IGZO (InGaZnO4) in R3m, #160, (11-20) face, 6.6 Å slab / LDA / electron affinity χ 4.97 eV
Ta2PdS6 in C2/m, #12, sheet, number of layers: 1 / WC (remark: doubtful: it includes the strain energy of another functional's geometry) / ΔHf -0.93 eV/atom
Ba3ZrRu2O9 in P63/mmc, neutral O vacancy (next to 2 Ru), 30-atom cell / PBEsol / average outward breathing displacement of the defect's nearest neighbours -0.081 Å / largest displacement of a host atom 0.168 Å
TiTaRu2 in P4/mmm, #123 / r2SCAN / lattice parameter along the a axis 3.104 Å / cell length c 6.261 Å
TaNb3 in Fm-3m, #225, Zr_Ta center, 1-in-8 replacement / SCAN / D(E) averaged from about 0.4 eV below to about 0.4 eV above EF 1.355 states/eV per atom
Li9Al4 in C2/m / PBE / D(E) averaged from about 0.4 eV below to about 0.4 eV above EF 0.261 states/eV per atom
Sn4SeS7 in P3m1, #156 / HSE06@PBE / calculated bandgap 1.90 eV
BiSbSeTe2, Mg_Bi center in a sheet, 1-in-4 replacement / PBE (remark: doubtful) / work function φ 5.18 eV
vacancy-ordered double perovskite cesium hexaiodostannate, Vac_I^0 center, periodic cell with 36 atoms / r2SCAN / average outward breathing displacement of the defect's nearest neighbours 0.269 Å / largest displacement of a host atom 0.269 Å
HfSeTe in P3m1, #156, Sb_Se center, 1-in-9 replacement / vdW-DF (remark: doubtful: it includes the strain energy of another functional's geometry) / substitution energy E_sub 2.44 eV
MgInAlO4 in R3m, #160, Hg_Al center, 1-in-4 replacement / PBEsol / lattice parameter along the a axis 3.355 Å / avg. dopant–NN distance (5 neighbors) 2.145 Å / volume change per atom 4.347 %
B2CS, sheet / revTPSS / valence band maximum below the vacuum level 4.75 eV
wurtzite BP in P63mc, (10-10) surface, 11.0 Å film / TPSS / electron affinity χ 4.40 eV
SnCdTe2(11-20) surface in R-3m, #166, 4.4 Å slab / PBEsol / mean nearest-neighbour (NN) spacing 2.819 Å / film thickness t from the outermost nuclear positions 2.501 Å / minimum distance between any two atoms 2.793 Å
MgZn2O3 in Imm2, neutral Zn-on-Mg antisite, under +1% of biaxial strain in the (100) plane ({110} on the underlying cubic axes), 30-atom cell / r2SCAN / calculated width of the largest electronic gap close to EF 1.736 eV / calculated HOMO-LUMO gap 1.736 eV [experiment: MgZn2O3 (alloy, P63mc): band gap = 3.99 eV (film, optical transmission)]
Ti2TaWSi4 in Pmm2, #25 / SCAN / D(E) averaged from about 0.4 eV below to about 0.4 eV above EF 0.436 states/eV per atom